Computed values

Q: What does CAM-B3LYP give for stibnite antimony trisulfide (at the r2SCAN+rVV10 geometry)?
A: The computed band gap is 4.2 eV.
When it is measured, the band gap is 1.62 eV.

Q: What does HSE06+D3 give for barium hexaboride (BaB6) in No. 221?
A: The computed band gap is 0.3 eV.

Q: What does r²SCAN+rVV10, corrected for spin-orbit coupling give for HgCdSBr in No. 65?
A: The computed band gap is 0.0 eV.
Experiment gives HgCdSBr (orthorhombic) a band gap of 2.41 eV.

Q: What does G0W0 from HSE06 with spin-orbit coupling give for copper cobalt tin sulfide (Cu2CoSnS4) in No. 121 (based on the r2SCAN crystal structure)?
A: The computed band gap is 1.4 eV.

Task: estimate the B3LYP result for alpha-copper gallium oxide.
Answer: computed band gap 2.7 eV
Experimentally, it has a band gap of 2.55 eV (powder, optical absorption).

Q: What does HSE06 give for barium disilicate (BaSi2O5) in No. 62?
A: The computed band gap is 6.6 eV.

Q: What does HSE06 give for Ti4O7 in P-1?
A: The computed band gap is 1.5 eV.
In experiments on Ti4O7 (phase not stated), the optical gap is 0.25 eV (low-temperature phase, absorption onset near 5 um, optical absorption onset).

Task: estimate the an optimally tuned hybrid with spin-orbit coupling result for bismuth oxyselenide (Bi2O2Se) in No. 139 (based on the r2SCAN crystal structure).
Answer: computed band gap 0.8 eV

Q: What does LAK give for Pb4V2O4(Se2O5)(SeO3)4 in No. 43 (based on the r2SCAN crystal structure)?
A: The computed band gap is 2.6 eV.

Q: What does PBE0 give for Sm4GaSbS9 in No. 41 (remark: 4f levels left out)?
A: The computed band gap is 3.8 eV.
Experiment gives it an optical gap of 2.23 eV (orthorhombic).

Q: What does HSE06 with spin-orbit coupling give for YCd4O(BO3)3 in Cm (on the r2SCAN structure)?
A: The computed band gap is 3.8 eV.

Q: What does r²SCANh give for LiI in Fm-3m?
A: The computed band gap is 5.6 eV.
When it is measured, the band gap is 5.9 eV.

Task: estimate the r2SCAN result for Pb3Bi2S6 in No. 63.
Answer: computed band gap 1.0 eV

Q: What does r²SCANh give for A-type praseodymium(III) oxide in No. 164 (based on the r2SCAN crystal structure) (remark: 4f levels left out)?
A: The computed band gap is 5.0 eV.
When it is measured, the band gap is 3.9 eV (single crystal, optical absorption edge).

Task: estimate the B3LYP result for Bi2Hg3S2Cl8 in No. 12 (at the r2SCAN+rVV10 geometry).
Answer: computed band gap 4.4 eV
Experiment gives it a band gap of 3.26 eV (optical measurement).

Task: estimate the r²SCAN+rVV10 result for spinel zinc thiochromite.
Answer: computed band gap 0.9 eV

Q: What does HSEsol give for BaPd(IO3)4 in No. 1?
A: The computed band gap is 4.0 eV.
In the lab, it shows a band gap of 1.97 eV (UV-vis diffuse reflectance).

Q: What does GLLB-SC give for spinel CdSc2S4 (based on the r2SCAN crystal structure)?
A: The computed band gap is 2.2 eV.
As measured, CdSc2S4 (Fd-3m) has an optical gap of 2.3 eV (spinel, optical absorption).

Q: What does an optimally tuned hybrid with spin-orbit coupling give for orthorhombic palladium disulfide in No. 61 (based on the r2SCAN crystal structure)?
A: The computed band gap is 1.1 eV.
In the lab, it shows a band gap of 0.8 eV (powder, upper end of quoted experimental range 0.7-0.8 eV).

Task: estimate the PBE0 result for Ba2GaSe4 in No. 14 (at the r2SCAN+rVV10 geometry).
Answer: computed band gap 2.6 eV
When Ba2GaSe4 (P21/c) is measured, the band gap is 1.63 eV (UV/vis/NIR diffuse reflectance).

Q: What does LC-ωPBE give for hexagonal InGaO3 in P63/mmc (on the r2SCAN structure)?
A: The computed band gap is 8.8 eV.
Experiment gives InGaO3 (β-Ga2O3 type, C2/m) a band gap of 3.3 eV (approximate).

Q: What does r²SCAN0 give for trigonal cesium antimony chloride in No. 150 (at the r2SCAN+rVV10 geometry)?
A: The computed band gap is 3.7 eV.
When Cs3Sb2Cl9 (P321) is measured, the band gap is 2.96 eV (powder, diffuse reflectance).

Task: estimate the PBE+D3 result for barium tetratitanate (BaTi4O9) in No. 59.
Answer: computed band gap 2.8 eV
In the lab, it shows a band gap of 3.7 eV.

Q: What does rev-vdW-DF2 give for CaMn2O4 in No. 57?
A: The computed band gap is 1.4 eV.

Q: What does HSE06 with spin-orbit coupling give for CsCdAuS2 in No. 67 (at the r2SCAN+rVV10 geometry)?
A: The computed band gap is 2.9 eV.
Experimentally, CsCdAuS2 (phase not stated) has a band gap of 3.0 eV.

Q: What does QSGW give for KSbSe2 in No. 2 (at the r2SCAN+rVV10 geometry)?
A: The computed band gap is 2.9 eV.

Task: estimate the HSE06 result for cesium tin iodide (CsSnI3) in No. 62 (at the r2SCAN+rVV10 geometry) (remark: it relaxed far from the starting structure).
Answer: computed band gap 1.1 eV

Task: estimate the vdW-DF-cx result for BeI2 in I41/acd.
Answer: computed band gap 3.9 eV

Q: What does G0W0 from r²SCAN give for Cs2Ag2TiS4 in P42/mcm (on the r2SCAN+rVV10 structure)?
A: The computed band gap is 2.9 eV.
Experiment gives Cs2Ag2TiS4 (P42/mcm) a band gap of 2.44 eV (optical absorption).

Task: estimate the r2SCAN result for CdI2-type cobalt(II) bromide.
Answer: computed band gap 1.5 eV
When CoBr2 (P-3m1) is measured, the band gap is 3.0 eV (film, 1 layer, scanning tunnelling spectroscopy).

Task: estimate the B3LYP result for Cu2MgSiS4 in Pmn21 (on the r2SCAN structure).
Answer: computed band gap 3.4 eV
In experiments on Cu2MgSiS4 (Pmn21), the band gap is 3.2 eV (powder, UV/Vis/NIR diffuse reflectance).

Q: What does r2SCAN give for KAsSe2 in No. 9?
A: The computed band gap is 1.9 eV.